According to r2SCAN, Ga2TeS2 (I4_1md) has a clamped-ion permittivity ε_∞ computed with the r2SCAN functional of 6.02.
At the r2SCAN level, AgF2 (I4/mcm) shows a clamped-ion permittivity ε_∞ computed with the r2SCAN functional of 5.48.
According to r2SCAN, KNbWO6 (Ima2) has a clamped-ion permittivity ε_∞ computed with the r2SCAN functional of 4.28.
At the r2SCAN level, RbNaCdO2 (Pnma) shows a clamped-ion permittivity ε_∞ computed with the r2SCAN functional of 3.63.
At the r2SCAN level, ilmenite-type MgSnO3 (R-3) shows a clamped-ion permittivity ε_∞ computed with the r2SCAN functional of 3.57.
According to r2SCAN, BeClF (Cc) has a clamped-ion permittivity ε_∞ computed with the r2SCAN functional of 2.17.
At the r2SCAN level, K3ZnPH2 (R3m) shows a clamped-ion permittivity ε_∞ computed with the r2SCAN functional of 4.36.
At the r2SCAN level, Cs4TlBr5 (R-3m) shows a clamped-ion permittivity ε_∞ computed with the r2SCAN functional of 3.34.
According to r2SCAN, KSiBO4 (P6_3) has a clamped-ion permittivity ε_∞ computed with the r2SCAN functional of 2.54.
At the r2SCAN level, LiLaS2 (P3m1) shows a clamped-ion permittivity ε_∞ computed with the r2SCAN functional of 4.63.
According to r2SCAN, low quartz (silica) has a clamped-ion permittivity ε_∞ computed with the r2SCAN functional of 2.38. When it is measured, the electronic permittivity is 2.4 (α-quartz).
According to r2SCAN, Cu5ScS4 (Pm) has a clamped-ion permittivity ε_∞ computed with the r2SCAN functional of 10.15.
According to r2SCAN, gamma-lithium aluminate has a clamped-ion permittivity ε_∞ computed with the r2SCAN functional of 2.61.
According to r2SCAN, rubidium tetrafluoroaurate (P4/mbm) has a clamped-ion permittivity ε_∞ computed with the r2SCAN functional of 2.24.
At the r2SCAN level, monoclinic LiVO3 (C2/c) shows a clamped-ion permittivity ε_∞ computed with the r2SCAN functional of 3.66.
According to r2SCAN, La4N2S3 (Pnnm) has a clamped-ion permittivity ε_∞ computed with the r2SCAN functional of 6.33.
According to r2SCAN, rubidium hexafluorohafnate (P-3m1) has a clamped-ion permittivity ε_∞ computed with the r2SCAN functional of 2.17.
At the r2SCAN level, Ba2ZnP2 (Ibam) shows a clamped-ion permittivity ε_∞ computed with the r2SCAN functional of 8.38.
According to r2SCAN, double perovskite NaBa2IO6 has a clamped-ion permittivity ε_∞ computed with the r2SCAN functional of 3.41.
At the r2SCAN level, Ga2SeS (P6_3mc) shows a clamped-ion permittivity ε_∞ computed with the r2SCAN functional of 6.33. Experimentally, Ga2SeS (alloy, P63/mmc) has an electronic permittivity of 6.21 (single-oscillator fit of optical refractive index).
According to r2SCAN, Ca2Al2(B2O5)(BO3)2 (C2/c) has a clamped-ion permittivity ε_∞ computed with the r2SCAN functional of 3.02.
According to r2SCAN, CdAl3P3Se (P3m1) has a clamped-ion permittivity ε_∞ computed with the r2SCAN functional of 7.16.
At the r2SCAN level, Rb2ThF6 (P-62m) shows a clamped-ion permittivity ε_∞ computed with the r2SCAN functional of 2.29.
According to r2SCAN, In3GaP4 (I-42m) has a clamped-ion permittivity ε_∞ computed with the r2SCAN functional of 9.71.